{"formula": "trigonal Cr6S", "sg": "P-31m, no. 162", "xc": "r²SCAN", "remark": "doubtful; without LO-TO splitting", "highest zone-center phonon [cm-1]": 526}
{"formula": "MoP", "sg": "P-6m2", "case": "+1.6% uniaxial strain along [1-100]", "experimental value": "unstrained MoP (P-6m2): highest zone-centre phonon 409 cm⁻¹ (single crystal, Raman at room temperature)", "xc": "rVV10", "remark": "without LO-TO splitting", "highest zone-center phonon [cm-1]": 386}
{"formula": "monoclinic YScGe2O7", "sg": "C2, no. 5", "case": "under biaxial strain of -1.6% in the (001) plane", "xc": "GGA-PBEsol", "remark": "without LO-TO splitting", "highest zone-center phonon [cm-1]": 897}
{"formula": "Zn2Sn2Bi3As", "sg": "C2", "xc": "LDA", "remark": "without LO-TO splitting", "highest zone-center phonon [cm-1]": 238}
{"formula": "cubic Ti2WCu", "sg": "Fm-3m, no. 225", "xc": "HSE", "remark": "without LO-TO splitting", "highest zone-center phonon [cm-1]": 270}
{"formula": "cubic zirconium trialuminide", "xc": "GGA-PBEsol", "remark": "without LO-TO splitting", "highest zone-center phonon [cm-1]": 329}
{"formula": "tetragonal Ru4PtAl5", "sg": "P4/mmm, no. 123", "case": "at the lattice parameters of Co4PtAl5", "xc": "MACE-MPA-0 (machine-learned potential)", "remark": "without LO-TO splitting", "highest zone-center phonon [cm-1]": 445}
{"formula": "trigonal ordered GaTe0.75Se0.25", "sg": "P3m1, no. 156", "case": "[0001]–[11-20] shear strain: +0.75%", "xc": "MACE-MPA-0+D3(BJ) (machine-learned potential)", "remark": "without LO-TO splitting", "highest zone-center phonon [cm-1]": 257}
{"formula": "cubic IrPdCuAl", "sg": "F-43m, no. 216", "case": "uniaxially strained by +1% along [110]", "xc": "MACE-MPA-0 (machine-learned potential)", "remark": "without LO-TO splitting", "highest zone-center phonon [cm-1]": 260}
{"formula": "HfPtS4", "sg": "P-3m1", "case": "+2% biaxial strain in the (0001) plane, other dimensions held", "xc": "rVV10", "remark": "without LO-TO splitting", "highest zone-center phonon [cm-1]": 311}
{"formula": "tetragonal Ti3Pt4", "sg": "I4/mmm, no. 139", "xc": "GGA-PBEsol", "remark": "without LO-TO splitting", "highest zone-center phonon [cm-1]": 268}
{"formula": "BeHg3S2Se2", "sg": "Fmm2", "case": "+1% biaxial strain in the (001) plane", "xc": "SevenNet-0+D3(BJ) (machine-learned potential)", "remark": "without LO-TO splitting", "highest zone-center phonon [cm-1]": 498}
{"formula": "monoclinic MgHg2S3", "sg": "Cc, no. 9", "case": "uniaxially strained by +1.2% along [010]", "xc": "HSE", "remark": "without LO-TO splitting", "highest zone-center phonon [cm-1]": 339}
{"formula": "tetragonal Cu2MgSiTe4", "sg": "I-4, no. 82", "xc": "PET-MAD-S 1.6 (machine-learned potential)", "remark": "without LO-TO splitting", "highest zone-center phonon [cm-1]": 329}
{"formula": "hexagonal Ru2Ir", "sg": "P-6m2, no. 187", "xc": "HISS", "remark": "without LO-TO splitting", "highest zone-center phonon [cm-1]": 272}
{"formula": "Bi6WO12", "sg": "R-3", "case": "+1.5% shear strain between [1-100] and [11-20]", "xc": "GGA-PBEsol", "remark": "without LO-TO splitting", "highest zone-center phonon [cm-1]": 784}